DFT results

As measured, AlP (F-43m) has an electronic permittivity of 7.54. PBE+D2 predicts that wurtzite AlP (P63mc) has a mean electronic relative permittivity of 8.193.

GGA-PBEsol gives CdZnSSe (Pmc21) (+1.2% uniaxial strain along [010]) (remark: doubtful) a mean electronic relative permittivity of 6.974 and a long-wavelength refractive index (mean over directions) of 2.641.

GGA-PBE gives YGa2N3 (Cmcm) (remark: doubtful) a mean electronic relative permittivity of 10.39 and a long-wavelength refractive index (mean over directions) of 3.223.

PBE+D3(BJ) gives 2H-tungsten diselenide (P63/mmc) ((0001) in-plane biaxial strain of +3%, no out-of-plane cell relaxation) (remark: doubtful) a mean electronic relative permittivity of 13.16.

PBE+D3(BJ) gives ordered AlTe0.5Se0.5 (R3m) (remark: doubtful) a mean electronic relative permittivity of 7.697 and a long-wavelength refractive index (mean over directions) of 2.774.

GGA-PBEsol predicts that Cd4HgS5 (Imm2) (remark: doubtful) has a mean electronic relative permittivity of 7.305.

GGA-PBE predicts that ordered In0.25Al0.75P0.5As0.5 (Pm) (+2.4% equibiaxial strain in (001)) (remark: doubtful) has a mean electronic relative permittivity of 10.05 and a long-wavelength refractive index (mean over directions) of 3.170.

Experiment gives In2O3 (Ia-3) an electronic permittivity of 3.95. GGA-PBE gives corundum-type indium oxide (R-3c) (remark: doubtful) a mean electronic relative permittivity of 5.255.

GGA-PBEsol predicts that Be2Cd3S4Te (I-4m2) (remark: doubtful) has a mean electronic relative permittivity of 7.188 and a long-wavelength refractive index (mean over directions) of 2.681.

When SnO2 (rutile, P42/mnm) is measured, the electronic permittivity is 3.92 (low temperature). When SnO2 (tetragonal, P42/mnm) is measured, the refractive index is 1.997 (293 K). r²SCAN+D3(BJ)-ATM gives tin dioxide (P3121) a mean electronic relative permittivity of 3.902 and a long-wavelength refractive index (mean over directions) of 1.976.

Experimentally, PbTiO3 (P4mm) has an electronic permittivity of 6.25. Experimentally, PbTiO3 (tetragonal, P4mm) has a refractive index of 2.75 (at 589 nm). GGA-PBEsol predicts that PbTiO3 (I4/mcm) has a mean electronic relative permittivity of 8.644 and a long-wavelength refractive index (mean over directions) of 2.940.

When unstrained KTaO3 (Pm-3m) is measured, the electronic permittivity is 4.592. When unstrained KTaO3 (cubic, Pm-3m) is measured, the refractive index is 2.24 (single crystal, at 623 nm). GGA-PBE gives potassium tantalate (Pm-3m) ((001) in-plane biaxial strain of +1.6%, no out-of-plane cell relaxation) a mean electronic relative permittivity of 5.430, a long-wavelength refractive index (mean over directions) of 2.330 and a birefringence (extraordinary less ordinary index) of -0.013.

Experimentally, unstrained LaBO3 (Pnma) has a refractive index of 1.8 (powder, at 589 nm, least principal value, grain immersion in white light). GGA-PBE gives H-lanthanum borate (+2% strain applied along the [001] axis) a mean electronic relative permittivity of 3.662 and a long-wavelength refractive index (mean over directions) of 1.914.

In the lab, AlAs (F-43m) shows an electronic permittivity of 8.16 (zincblende) and a refractive index of 3.18 (near the band-gap wavelength). GGA-PBE gives cubic aluminum arsenide a mean electronic relative permittivity of 9.500, a long-wavelength refractive index (mean over directions) of 3.082 and a birefringence (extraordinary less ordinary index) of 0.000.

In the lab, CdS (P63mc) shows an electronic permittivity of 5.26 and a refractive index of 2.44. GGA-PBE gives wurtzite CdS (P63mc) (remark: doubtful) a mean electronic relative permittivity of 6.093 and a long-wavelength refractive index (mean over directions) of 2.468.

When LaAlO3 (R-3c) is measured, the refractive index is 2 (at 1240 nm, spectroscopic ellipsometry). When LaAlO3 (phase not stated) is measured, the electronic permittivity is 4. GGA-PBE predicts that lanthanum aluminate (I4/mcm) has a mean electronic relative permittivity of 4.706, a long-wavelength refractive index (mean over directions) of 2.169 and a birefringence (extraordinary less ordinary index) of 0.032.